First-principles data

Cu3CrI4Br2 in P1 by r2SCAN+rVV10 -> V/N 27 Å³/atom
CsLa3O4F2 in P-3m1 by r2SCAN+rVV10 -> V/N 18 Å³/atom
Sc5NiSi4 in Cmcm by DFT (r2SCAN) -> V/N 18 Å³/atom
ordered Bi2Se1.5S1.5 in Pmc2_1 by r2SCAN+D4 -> V/N 27 Å³/atom
BaMg2P2 in I4/mmm by DFT (r2SCAN) -> V/N 24 Å³/atom
Re3O5Cl8 in C2 by r2SCAN+rVV10 -> V/N 20 Å³/atom
Tl3BS3 in P2_1/m by DFT-PBE -> V/N 28 Å³/atom; vs lab value: volume 24.98 Å³/atom (diffraction)
Cs3AgSe2 in R-3c by DFT (r2SCAN) -> V/N 45 Å³/atom